[PET-OMAD-S+D3(BJ) (machine-learned potential)] LaCuOSe (P4/nmm), keeping the LaCuOTe lattice (remark: doubtful: it relaxed to a cell whose proportions differ from the given one's by over 8%): frequency of the lowest Γ-point optical mode (negative values denote imaginary frequencies) = -30.21 1/cm
[PBE] MgZnO2 (Pmn2_1): atomic volume = 12.3 Å³/atom
[LDA] cubic SrTiO3, under 4 GPa: average electron effective mass = 0.51 mₑ; vs lab value: SrTiO3 (Pm-3m): electron mass = 1.5 mₑ (a cyclotron mass, at a low temperature, by quantum oscillations, on electron-doped single crystals)
[SevenNet-l3i5+D3(BJ) (machine-learned potential)] Au2ZnGeS4 (I-42m), under 3 GPa: atomic volume = 20.6 Å³/atom
[revPBE] CaMnTe2 (C2/m), [010] axis strained by -2.25%, remaining dimensions unchanged: maximum local spin moment = 4.522 μB
[PBEsol] LaAgTa2O7 (I-4m2), [110] axis strained by +2%, remaining dimensions unchanged: calculated lowest direct band-gap energy E_dir = 1.396 eV
[PBEsol] Al4SeS3 (Pm): static ε_r = 9.2
[PBE+U] CsMgFeF6 (Imma): a-axis lattice constant = 7.358 angstrom, lattice parameter b = 7.491 angstrom, c-axis lattice parameter = 10.51 angstrom